First-principles data

HISS gives MnCu (P4/mmm) (on the lattice of MnPd) a calculated band gap E_g of 0.00 eV. DFT (LDA) gives CaMgGe (F-43m) (on the lattice of CaMgSi) a calculated band gap E_g of 0.71 eV. DFT-HSE06 predicts that hexagonal LaRh₂In₃ (P6/mmm) has a calculated band gap E_g of 0.00 eV. DFT-PBEsol predicts that trigonal GaAl₃B₂P₆ (P3m1) (at the lattice parameters of GaAl₃B₂As₆) has a calculated band gap E_g of 0.67 eV. DFT-HSE06 gives K2Na2SSe (P4mm) a calculated band gap E_g of 3.18 eV. DFT (LDA) predicts that cubic perovskite cesium calcium chloride (Pm-3m) has a calculated band gap E_g of 5.27 eV. GW (G0W0 from HSE06) gives monoclinic Ba₂CdB₂O₆ (C2/m) (+2% [010] uniaxial strain) a calculated band gap E_g of 5.91 eV. HISS gives trigonal LuHfSbO₆ (P312) a calculated band gap E_g of 5.96 eV. HISS gives gamma'-molybdenum monocarbide (P6₃/mmc) (at the lattice parameters of MoN) a calculated band gap E_g of 0.00 eV. As measured, unstrained MoC (NaCl type, Fm-3m) has a band gap of 0 eV (a metal, no gap). DFT-r2SCAN predicts that rhombohedral CaMgSe₂ (R3m) has a calculated band gap E_g of 2.61 eV. revPBE0 predicts that rhombohedral Rb₂Li₂SrP₂ (R-3m) has a calculated band gap E_g of 0.00 eV. BLYP+U predicts that orthorhombic BeZn₂Te₃ (Imm2) has a calculated band gap E_g of 1.41 eV. DFT-HSE06 gives BeCd2ZnTe4 (R3m) a calculated band gap E_g of 1.92 eV. DFT-HSE06 predicts that BaTa2O6 (P-31m) has a calculated band gap E_g of 5.88 eV. Measurements on BaTa2O6 (orthorhombic) find a band gap of 4.1 eV. HSE06+D3(BJ) gives monoclinic MoSSe (Cm) (+1.5% biaxial strain parallel to (100)) a calculated band gap E_g of 1.14 eV. In the lab, MoSSe (P3m1) shows a band gap of 1.96 eV (film, 1 layer, 13 K, scanning tunnelling spectroscopy). r²SCAN0 gives tetragonal HfZrN₂O (I4mm) (at 6 GPa) a calculated band gap E_g of 3.96 eV. DFT-HSE06 gives baddeleyite (zirconium oxide) (-2.4% [010] uniaxial strain) a calculated band gap E_g of 5.39 eV. Experimentally, unstrained ZrO2 (P21/c) has a band gap of 5.5 eV. DFT-r2SCAN predicts that tetragonal TiAl₂Si (I4/mmm) (at the lattice parameters of ZrAl₂Si) has a calculated band gap E_g of 0.00 eV. DFT-HSE06 predicts that hexagonal Zr₃IrGa₅ (P-62m) has a calculated band gap E_g of 0.00 eV. DFT-HSE06 gives orthorhombic KCuSe (Cmcm) a calculated band gap E_g of 2.72 eV. r²SCAN+D3(BJ) predicts that MgSc2Se4 (R-3m) has a calculated band gap E_g of 1.75 eV. Experimentally, MgSc2Se4 (Fd-3m) has a band gap of 2.3 eV (powder, optical absorption). DFT-HSE06 predicts that orthorhombic HfTiNbPd (Cmm2) has a calculated band gap E_g of 0.00 eV. DFT-HSE06 gives cubic Zr₆PtIn (Pm-3) a calculated band gap E_g of 0.00 eV. HSE12 gives Rb2Li2ThO4 (C2/m) a calculated band gap E_g of 5.48 eV.